First-principles data

Ge3C [P3m1] | PET-OMat-S (machine-learned potential) | lowest q = 0 optical phonon frequency ν_opt (minus sign if imaginary): 74.79 1/cm
SnSi2O6 [C2] | DFT-PBEsol | average electron effective mass: 0.57 m₀
omega-Zr [P6/mmm] | DFT-PBEsol | mean atomic volume: 22.2 Å³ per atom; vs expt.: Zr (Im-3m): volume 23.72 Å³/atom (diffraction)
CaSn2Sb2 (calcium tin antimonide) [P-3m1] | DFT-PBEsol | mean atomic volume: 30.9 Å³ per atom
Ni4AgCuSn2 [R-3m], +2.25% uniaxial strain along [0001] | DFT-PBEsol | average lateral strain: -0.605 %
SnPb4SSe4 [C2/m] | WC (remark: doubtful: it includes the strain energy of another functional's geometry) | formation enthalpy: -0.52 eV/atom
MnFeCo2Ni4 [Pmm2] | DFT-PBEsol | cell length a: 3.477 angstrom | unit cell dimension b: 3.491 angstrom | c-axis length: 6.991 angstrom | ρ: 9.068 g/cc | mean nearest-neighbour distance: 2.451 angstrom | minimum first-shell distance around Ni: 2.436 angstrom
ScInGa2O6 [R3], +4.5% shear strain between [1-100] and [11-20] | DFT-PBEsol | average electron effective mass: 0.29 m₀
Mg2ZnO3 [P-3m1], +1.6% uniaxial strain along [0001] | DFT-r2SCAN | reciprocal of the direction-averaged inverse hole effective mass: 1.100 m₀ | energy relative to the unstrained structure: 2.365 meV atom⁻¹ | uniaxial stress (+ tensile, − compressive): 5.061 GPa
TaWAs2Cl2 [P-6m2], pressurized to 2 GPa | optB88-vdW | mean atomic volume: 18.8 Å³ per atom
wurtzite MgTe [P63mc], -1.5% biaxial strain in the (0001) plane | optB88-vdW (remark: without LO-TO splitting) | highest optical phonon frequency at Γ: 276 1/cm
CsCl-type PdAl | DFT-r2SCAN | mean atomic volume: 14.2 Å³ per atom
intermetallic CoAg3 [Pmmm] | DFT-PBE | lowest q = 0 optical phonon frequency ν_opt (minus sign if imaginary): 76.97 1/cm
NaLiSe (sodium lithium selenide) [F-43m], under biaxial strain of -1.5% in the (001) plane | DFT-PBE | average electron effective mass: 0.26 m₀
TiNbC2 [Fd-3m] | PET-OMat-S (machine-learned potential) | formation enthalpy: -0.73 eV/atom
intermetallic MnFe3 [P4/mmm] | MACE-MPA-0 (machine-learned potential) | mean atomic volume: 11.5 Å³ per atom